First-principles data

## SnCaNa2O4 [C2/m]
DFT-PBEsol results
volume: 12.8 Å³ per atom

## Hg3Mg3Se2Te4 [P3m1]
PET-MAD-S 1.6 (machine-learned potential) results
volume: 32.2 Å³ per atom

## RuIrGeSi [P21]
DFT-PBEsol results
volume: 13.9 Å³ per atom

## Cd2Sb2O7 [C2/m]
PET-MAD-S 1.6 (machine-learned potential) results
volume: 15.6 Å³ per atom

## RePt9 [P-6m2], at 12 GPa
DFT (LDA) results
volume: 14.2 Å³ per atom

## ZrPb2GeO6 [Amm2], -1.2% isotropic strain within the (100) plane
PET-MAD-S 1.6 (machine-learned potential) results
volume: 13.5 Å³ per atom

## Sr2MnFeO5 [Fmmm]
PBE+U results
volume: 14.0 Å³ per atom

## HfZrPb2O6 [I4mm]
vdW-DF-cx results
volume: 14.3 Å³ per atom

## Cd2Zn6S7Se [P3m1]
PET-OMAD-S (machine-learned potential) results
volume: 20.9 Å³ per atom

## ReW3Se8 [P-6m2]
PBE+D3(BJ) results
volume: 19.7 Å³ per atom

## InBP2 [P-4m2]
PET-OMat-S (machine-learned potential) results
volume: 18.0 Å³ per atom

## Mg2Zn3O5 [Imm2], +1.2% biaxial strain in the (010) plane
MACE-MPA-0 (machine-learned potential) results
volume: 12.5 Å³ per atom

## Ta2Ru2IrCo3 [C2/m]
DFT-PBEsol results
volume: 13.2 Å³ per atom

## Co3La2 [Cmce], +2% [100] uniaxial strain
MACE-MPA-0 (machine-learned potential) results
volume: 19.3 Å³ per atom
expt.: unstrained Co3La2 (Cmce): volume 19.59 Å³/atom (diffraction)

## TiHf3O8 [P2/m], +1% isotropic strain within the (100) plane
SCAN results
volume: 11.9 Å³ per atom

## LaCu3Pt2 [P6/mmm], -1.6% uniaxial strain along [1-100]
DFT-r2SCAN results
volume: 16.8 Å³ per atom

## CrLiPO4 [I-4]
DFT-PBEsol results
volume: 11.8 Å³ per atom

## RuZrSr2O6 [C2/m]
DFT-PBE results
volume: 13.3 Å³ per atom

## Ni7La2 [R-3m], +1% isotropic strain within the (0001) plane
DFT-PBEsol results
volume: 14.5 Å³ per atom
expt.: unstrained Ni7La2 (P63/mmc): volume 15.12 Å³/atom (diffraction)

## AgLi2F3 [C2/m]
DFT-PBE results
volume: 11.2 Å³ per atom

## alpha-Fe
DFT-PBE results
volume: 11.4 Å³ per atom
expt.: volume 11.78 Å³/atom (diffraction)

## cubic perovskite Rh3YB
DFT-PBE results
volume: 14.9 Å³ per atom
expt.: volume 14.44 Å³/atom (diffraction)

## ZnCdTe2 [P-4m2]
DFT-PBEsol results
volume: 30.7 Å³ per atom

## W3MoS8 [P-6m2], at 6 GPa
GFN1-xTB (tight binding) results
volume: 15.8 Å³ per atom

## NiBr2 [R-3m]
r2SCAN+rVV10 results
volume: 23.4 Å³ per atom
expt.: volume 24.21 Å³/atom (diffraction)

## Mg2PCl [R3m]
PET-OMat-S+D3(BJ) (machine-learned potential) results
volume: 24.2 Å³ per atom

## Ir3Ru2Si10 [I4/mmm]
DFT (LDA) results
volume: 15.0 Å³ per atom

## quartz-type GeO2
DFT-r2SCAN results
volume: 13.6 Å³ per atom
expt.: volume 13.54 Å³/atom (298 K, diffraction)

## Co10ZrCa [P6/mmm]
rev-vdW-DF2 results
volume: 13.0 Å³ per atom

## WP [F-43m]
DFT-PBEsol results
volume: 19.4 Å³ per atom
expt.: WP (Pnma): volume 14.39 Å³/atom (diffraction)

## CsCl-type AlNi
revPBE results
volume: 12.3 Å³ per atom
expt.: volume 11.96 Å³/atom (diffraction)

## AgW3Ta [Cm], -2% [001] uniaxial strain
PET-OMAD-S (machine-learned potential) results
volume: 16.0 Å³ per atom